Computed values

With AK13, we obtain for C6H6In2F2O4 (P-1) (at 1 GPa) (remark: doubtful) a harmonic average of the effective mass of holes over crystal directions of 3.049 m_0.

Calculations on IrS2Tl (P63/mmc) (constrained to the CsIrS2 lattice) with LDA (VWN) yield a calculated band-gap energy of 0.00 eV.

With DFT-PBEsol, we obtain for Ag2Cu3 (R-3m) a volume per atom of 13.7 Å³ per atom.

With DFT-PBEsol, we obtain for Cu7Hg (Fm-3m) a crystal density of 10.67 g/cm³, a nearest-neighbor distance averaged over all atoms of 2.609 Å, a lattice parameter a of 7.379 Å and an average distance from the Hg site to its 12 nearest neighbors of 2.609 Å.

With DFT-PBEsol, we obtain for SrBiSbB2O7 (R3) a harmonic average of the effective mass of holes over crystal directions of 1.605 m_0.

With MACE-MPA-0 (machine-learned potential), we obtain for BaCd2Mg5 (Immm) (remark: without LO-TO splitting) a highest Γ-point phonon frequency of 233 1/cm.

With DFT-PBEsol, we obtain for CrPt6Zr (P4/mmm) a ΔHf of -0.62 eV atom⁻¹.

Calculations on CoFeMnNi9 (P4mm) with PET-OMat-S (machine-learned potential) (remark: without LO-TO splitting) yield a highest Γ-point phonon frequency of 283 1/cm.

With DFT (r2SCAN), we obtain for FePd6Sb (P4/mmm) an electronic DOS in a window of about ±0.2 eV centered on the Fermi energy of 0.536 states/eV per atom, a spin polarization around the Fermi energy of -44.84 % and a largest atomic spin magnetic moment of 3.589 μ_B.

Calculations on Ca2Cd3Ga4Ni (P-4m2) with DFT-PBEsol yield a lowest ω_opt(Γ) (< 0 if imaginary) of 42.32 1/cm.

With DFT-PBEsol, we obtain for F5Fr2Ni (P4/mmm) (constrained to the Fr2PdF5 lattice) a magnetic moment per atom of 0.01 μ_B/atom.

Calculations on Cu4MnPd3 (Immm) with MACE-MPA-0 (machine-learned potential) yield a ΔHf of -0.16 eV atom⁻¹.

Calculations on Co3Ge4Pt (C2/m) with SevenNet-0 (machine-learned potential) yield a volume per atom of 14.0 Å³ per atom.

With DFT-PBEsol, we obtain for W (Fd-3m) (+2.25% biaxial strain in the (001) plane) a volume per atom of 16.5 Å³ per atom. Experiment gives unstrained W (Im-3m) a volume of 15.85 Å³/atom (298 K, diffraction).

With hybrid DFT (HSE06), we obtain for Ga2SiSe (Aem2) (remark: doubtful: it includes the strain energy of another functional's geometry) an E − E(I-42d ordering) of 25.76 meV atom⁻¹.

With LC-ωPBE, we obtain for AlLaO6P2 (R-3m) a calculated band-gap energy of 9.60 eV.

Calculations on GaSe4V (Pnc2) with DFT (r2SCAN) yield a lowest ω_opt(Γ) (< 0 if imaginary) of 43.58 1/cm.

Calculations on Co5FeMg2 (I4/mmm) with MACE-MPA-0 (machine-learned potential) yield a volume per atom of 12.6 Å³ per atom.

With DFT (r2SCAN), we obtain for Ba3ScO (Pm-3m) an electronic DOS in a window of about ±0.2 eV centered on the Fermi energy of 1.567 states/eV per atom.

With LAK, we obtain for CoNb4P (P4/mcc) a calculated band-gap energy of 0.00 eV.

With DFT (r2SCAN), we obtain for HfPbS3 (R-3) a volume per atom of 25.2 Å³ per atom. In the lab, HfPbS3 (Pnma) shows a volume of 23.40 Å³/atom (diffraction).

With DFT-PBEsol, we obtain for Al2PSb (P1) a ΔHf of -0.28 eV atom⁻¹.

Calculations on Se5Ta (Cmcm) ((100) in-plane biaxial strain of +1%, no out-of-plane cell relaxation) with r²SCAN+D3(BJ) yield a nearest-neighbor distance averaged over all atoms of 2.523 Å, a shortest Ta nearest-neighbour distance of 2.603 Å and a longest Ta–X distance (X = first-shell neighbor) of 2.674 Å.

With r²SCAN+D3(BJ), we obtain for bismuth oxyfluoride (R-3m) (strained +3% in shear between [1-100] and [0001]) a me* of 0.53 m_0.

Calculations on CGePb2 (R3m) (-1.5% axial strain in the [0001] direction) with PET-OMat-S (machine-learned potential) yield a volume per atom of 26.0 Å³ per atom.

With r²SCAN+rVV10, we obtain for GeInSrZn2 (I4mm) an electronic DOS in a window of about ±0.2 eV centered on the Fermi energy of 0.210 states/eV per atom.

With AM05, we obtain for Co3GeRuSi3 (R3) (-1% isotropic strain within the (0001) plane) an electronic DOS in a window of about ±0.2 eV centered on the Fermi energy of 0.771 states/eV per atom.

Calculations on thallium nitrite (P3121) (+1.2% isotropic strain within the (0001) plane) with optB88-vdW yield a me* of 1.17 m_0.

With DFT-PBEsol, we obtain for Al2Ge2O7 (P43212) a me* of 0.33 m_0.

With MEAM (force field), we obtain for Fe5Mn2Ni (Imm2) a G_VRH of 43.83 GPa, an E_Hill of 120.8 GPa, a ν (Hill average) of 0.378, a polycrystalline longitudinal sound velocity of 5.329 km/s, a transverse sound velocity vt of the polycrystalline aggregate of 2.364 km/s and a θD from the mean sound velocity of 348.4 K.

With DFT (r2SCAN), we obtain for InLa6Pb2 (P-62m) an electronic DOS in a window of about ±0.2 eV centered on the Fermi energy of 1.341 states/eV per atom.

With DFT-PBEsol, we obtain for SnGeSi4N8 (Pm) (+1% uniaxial strain along [100]) a volume per atom of 11.7 Å³ per atom.